PBE+D3(BJ) gives MgSnZn2O4 in C2/m (at 12 GPa) a theoretical min. direct gap of 1.180 eV.
LDA+U predicts that zinc tin trioxide in R32 (at 2.5 GPa) has a theoretical min. direct gap of 1.774 eV. Measurements on ZnSnO3 (R-3) at ambient pressure find an optical gap of 3.7 eV (at an unstated temperature, by optical absorption).
HSE06@PBE gives ZrMo2O8 in P-3m1 (+0.75% biaxial strain in the (0001) plane) a theoretical min. direct gap of 4.958 eV.
SCAN predicts that barium zirconium titanium oxide (Ba$_3$ZrTi$_2$O$_9$) in P4mm (-1% biaxial strain in the (001) plane) has a theoretical min. direct gap of 2.480 eV.